DFT results

TPSS run on greenockite (cadmium sulfide) finished: calculated E_g = 1.41 eV; vs measured: band gap = 2.5 eV (wurtzite, bulk)
GGA-PBEsol run on ferroelectric lithium niobate finished: calculated smallest direct gap = 3.500 eV; vs measured: smallest direct gap = 4.12 eV (optical absorption)